compound  space group  system  method  remark  result  experimental value
Na2LiInBr2Cl4  P1  +1.6% uniaxial strain along [100], other dimensions held  r2SCAN meta-GGA  -  static permittivity 6.8  -
tetragonal Sc2HfCu  #123  +1% [001] uniaxial strain, lateral dimensions fixed  BEEF-vdW  -  density of states within about 0.2 eV of the Fermi level 1.123 states/eV per atom; mean Fermi velocity 2.550 10⁵ m/s; energy relative to the unstrained cell 0.714 meV/atom; uniaxial stress, positive in tension 1.157 GPa  -
orthorhombic ZrMoNiSi3  #38  -  MACE-MPA-0 (machine-learned potential)  -  volume 14.9 Å³ per atom  -
orthorhombic WCo  #51  -  r2SCAN meta-GGA  -  density of states within about 0.2 eV of the Fermi level 0.814 states/eV per atom; mean Fermi velocity 3.994 10⁵ m/s  -
rhombohedral La2Ge2Te  #166  -  DFT-LDA  -  bulk modulus 68 GPa  -
orthorhombic Ga  #63  external pressure of 6 GPa  DFT (PBEsol)  -  density of states within about 0.2 eV of the Fermi level 0.328 states/eV per atom; mean Fermi velocity 14.38 10⁵ m/s  -
Sc2S  P-3m1  +1.2% uniaxial strain along [1-100]  PET-MAD-S 1.6 (machine-learned potential)  -  lowest optical phonon at the zone centre (negative if imaginary) 180.0 cm⁻¹  -
orthorhombic ordered Mg0.4Cd0.4Hg0.2Te  #44  -  DFT (PBEsol)  without LO-TO splitting  top optical phonon 250 cm⁻¹  -
trigonal ordered Al0.25Ga0.75SF  #156  -  DD-RSH-CAM  -  calculated smallest direct gap 5.805 eV  -
monoclinic Al4GaNPAs3  #8  -  HSE06 hybrid DFT  -  mean electron mass 0.18 electron masses  -
orthorhombic Sr2MgSb2  #36  -1.6% [001] uniaxial strain  HSE06 hybrid DFT  -  lowest optical phonon at the zone centre (negative if imaginary) 60.88 cm⁻¹  -
SrSbPO6  P312  on the lattice of SrSbAsO6  HSE06+BSE  -  binding energy of the lowest direct exciton 0.885 eV; refractive index at 589 nm with excitons 1.885  -
tetragonal AgNbO3  #99  -  MN15-L  -  calculated band gap 2.01 eV  AgNbO3 (Pbcm): band gap 2.8 eV (polycrystal, UV-vis absorption)
Ba5MgS6  C2/m  -  SevenNet-0 (machine-learned potential)  -  bulk modulus 42 GPa  -
hexagonal AgScO2  #194  -  evGW0@PBEsol  -  calculated smallest direct gap 4.247 eV  -
orthorhombic ordered Hf0.5Zr0.25Ti0.25O2  #35  -  HSE06 hybrid DFT  -  calculated band gap 4.23 eV  -